* AlInO$_3$ (P6$_3$/mmc), +1% biaxial strain in the (0001) plane: DFT-PBEsol electron effective mass m* 0.26 m_e
* MoS$_4$W, 2D slab, on the lattice of WMoSe4: DFT-PBE lowest zone-centre optic mode frequency (negative when imaginary) 132.0 cm⁻¹
* Gd2O3 (P6/mmm): rigid-ion Morse (force field) V/N 19.7 Å^3/atom [experiment: Gd2O3 (Ia-3): volume = 15.70 Å³/atom (diffraction)]
* Li2Pd3SC8 (R-3m): DFT-PBE crystal density 3.321 g/cc, mean nearest-neighbour distance 1.870 Å, unit cell dimension a 5.863 Å, unit-cell edge length c 23.25 Å, C-site bond distance averaged over the first neighbor shell 1.909 Å
* Al$_2$O$_6$TiY (I$\bar{4}$2m): DFT-PBE lowest zone-centre optic mode frequency (negative when imaginary) -237.9 cm⁻¹
* AlGa$_3$P$_4$ (Amm2), at 3 GPa: GFN1-xTB (tight binding) V/N 21.3 Å^3/atom
* Ge4SSe3 (Pm): rev-vdW-DF2 V/N 22.8 Å^3/atom
* Ge$_2$N$_4$Si (P2$_1$/m), +0.8% biaxial strain in the (001) plane: PET-OMAD-S+D3(BJ) (machine-learned potential) V/N 11.7 Å^3/atom
* gallium(III) sulfide (Imm2), at 6 GPa: SCAN V/N 19.4 Å^3/atom [experiment: Ga2S3 (Cc) at ambient pressure: volume = 21.34 Å³/atom (294 K, diffraction)]
* L10 PtZn, +1% biaxial strain in the (001) plane: SevenNet-l3i5 (machine-learned potential) energy difference ΔE with respect to the unstrained lattice 1.691 meV atom⁻¹, average in-plane normal stress (+ tensile, − compressive) 1.815 GPa
* L10 PdZn (P4/mmm), +1.6% uniaxial strain along [001]: DFT-r2SCAN V/N 14.0 Å^3/atom [experiment: unstrained PdZn (P4/mmm): volume = 14.06 Å³/atom (diffraction)]
* MgZnO2 (R-3m): DFT-PBEsol unit cell dimension a 3.007 Å, unit-cell edge length c 14.62 Å, crystal density 5.295 g/cc, mean nearest-neighbour distance 2.111 Å
* Ni$_3$Pd$_4$ (R$\bar{3}$m), +3% biaxial strain in the (0001) plane: MEAM (force field) energy difference ΔE with respect to the unstrained lattice 21.02 meV atom⁻¹, average in-plane normal stress (+ tensile, − compressive) 7.773 GPa
* HfO$_8$Si$_2$Ti (Pmmm), -4.5% biaxial strain in the (010) plane: GLLB-SC hole effective mass m$_h$* harmonically averaged over directions 2.393 m_e
* lithium hexafluorohafnate (P$\bar{3}$1m): PET-OMat-S (machine-learned potential) V/N 11.4 Å^3/atom [experiment: volume = 11.06 Å³/atom (293 K, diffraction)]
* Ge$_2$SSe, 2D slab, +4% uniaxial strain along a shortest lattice vector, other dimensions held: CHGNet 0.3.0 (machine-learned potential) (remark: doubtful: it relaxed to a cell whose proportions differ from the given one's by over 8%; without LO-TO splitting) highest-frequency Γ mode without LO–TO splitting 233 cm⁻¹
* marcasite-type ruthenium diantimonide (Pnnm), +1% biaxial strain in the (001) plane: PET-OMat-S+D3(BJ) (machine-learned potential) (remark: without LO-TO splitting) highest-frequency Γ mode without LO–TO splitting 241 cm⁻¹
* Ge$_2$N$_8$SiSn$_3$ (Pm): mBJ theoretical direct gap E$_g$,dir 2.154 eV
* alpha-Zr (P63/mmc): PET-OMAD-S (machine-learned potential) (remark: without LO-TO splitting) highest-frequency Γ mode without LO–TO splitting 162 cm⁻¹
* C$_3$NbSi$_2$ (I$\bar{4}$m2), -3% uniaxial strain along [001], other dimensions held: DFT-r2SCAN electronic density of states near the Fermi level (within about 0.2 eV) 0.406 states/eV per atom, energy difference ΔE with respect to the unstrained lattice 10.83 meV atom⁻¹, axial stress under uniaxial loading (tensile positive) -9.780 GPa
* CoNi$_3$Si$_2$ (P$\bar{3}$m1): DFT-PBE V/N 10.9 Å^3/atom
* Sn8SSe4Te3 (Pm): r²SCAN+rVV10 E$_f$ -0.39 eV/atom
* InAlN2 (Pna21): DFT (LDA) (remark: doubtful: it includes the strain energy of another functional's geometry) structural energy difference relative to the P3m1 form -112.7 meV atom⁻¹
* HfSSe (P3m1): MACE-MPA-0+D3(BJ) (machine-learned potential) E$_f$ -1.54 eV/atom